rutile SnO2 (P42/mnm) was studied in RPBE, where its volume equals 13 Å³/atom. In the lab, SnO2 (P42/mnm) shows a volume of 11.92 Å³/atom (diffraction). Within DFT (PBE), o-Ni$_{4}$B$_{3}$ is found to have an energy of formation of -0.3 eV/atom. When it is measured, the formation enthalpy is -179.1 kJ/mol (orthorhombic, 298 K). Within vdW-DF2, CsSbSe$_{2}$ (P2$_{1}$/c, No. 14) is found to have a lattice constant a of 8.244 Å, a lattice constant b of 10.393 Å, a lattice constant c of 7.717 Å and a cell angle β of 101.23 degrees. Within G₀W₀@HSE06, zinc-blende BP (F$\bar{4}$3m, No. 216) (r2SCAN-optimized structure) is found to have a computed least direct gap of 4.76 eV. When BP (F-43m) is measured, the smallest direct gap is 4.25 eV (film, photo- and electroreflectance). Within HSE06 hybrid DFT, Na$_{2}$B$_{8}$O$_{13}$ (P2$_{1}$/c, No. 14) is found to have a lattice constant a of 8.542 Å, a lattice constant b of 17.918 Å, a lattice constant c of 6.564 Å and a cell angle β of 94.44 degrees. tarapacaite (K$_{2}$CrO$_{4}$) was studied in HSEsol, where its computed band gap equals 4.7 eV. Within PBE+D3, C14 NbMn$_{2}$ is found to have an energy of formation of -0.2 eV/atom. As measured, it has a formation enthalpy of -45.04 kJ/mol, or -0.1556 eV/atom (C14 Laves, MgZn2-type, 298 K, drop isoperibolic calorimetry in Ni bath). Within rev-vdW-DF2, C15 ZrV$_{2}$ is found to have a spin moment of V of 0.00 μB. Cs2Hg3S4 (Ibam) was studied in PBE+D3, where its lattice constant a equals 6.325 Å, its lattice constant b equals 11.643 Å and its lattice constant c equals 14.374 Å. As measured, Cs2Hg3S4 (Ibam) has a = 6.278, b = 11.601, c = 14.431 Å (293 K, diffraction, on the paper's own axes). Cu$_{2}$CdSiS$_{4}$ (Pmn2$_{1}$, No. 31) (r2SCAN-optimized structure) was studied in CAM-B3LYP, where its computed least direct gap equals 5.14 eV. As measured, it has a band gap of 2.45 eV (orthorhombic). BiCuOSe (P4/nmm, No. 129) was studied in AM05, where its computed band gap equals 0.3 eV. In experiments on BiCuOSe (P4/nmm), the band gap is 0.8 eV (ZrSiCuAs type, approximate). Within PBE+D3, tetragonal BaO2 (I4/mmm) is found to have an electronic permittivity of 3.56. K$_{4}$Ge(P$_{2}$S$_{6}$)$_{2}$ (C2/c, No. 15) was studied in PBE0, where its computed band gap equals 4.1 eV. As measured, K4Ge(P2S6)2 (monoclinic) has a band gap of 3.0 eV (single crystal). full-Heusler Ru$_{2}$MnGe was studied in HSE06+D3, where its volume equals 13 Å³/atom. Within optB86b-vdW, gahnite (ZnAl$_{2}$O$_{4}$) is found to have a lattice constant a of 8.127 Å. Experiment gives it a = 8.086 Å (spinel, X-ray diffraction). LaB$_{6}$ (Pm$\bar{3}$m, No. 221) was studied in rev-vdW-DF2, where its bulk modulus equals 177 GPa. In experiments on LaB6 (Pm-3m), the bulk modulus is 170 GPa (single crystal, 200 K, ultrasonic).